AlB2-type TiB2; rVV10; ΔEf: -1.0 eV per atom; vs experiment: formation enthalpy -328.5 kJ/mol (298 K, solute-solvent drop calorimetry)
CaB3O3(OH)5·4H2O (P2_1/c, No. 14); revPBE+D3; ΔEf: -1.5 eV per atom
Heusler Pd2ZrAl (Fm-3m); revPBE; ΔEf: -0.8 eV per atom
zircon-type LuVO4; r2SCAN+rVV10; ΔEf: -3.3 eV per atom